Simulation summary

Calculations on the Pt-In compound Pt5In (P-62m, hexagonal) ((0001) plane strained biaxially by +0.8%) with mBEEF yield an atomic volume of 15.5 A^3/atom.

Calculations on zinc-blende aluminum nitride (at 8 GPa) with PET-OMat-S (machine-learned potential) yield an atomic volume of 10.3 A^3/atom. Experiment gives AlN (P63mc) at ambient pressure a volume of 10.43 Å³/atom (diffraction).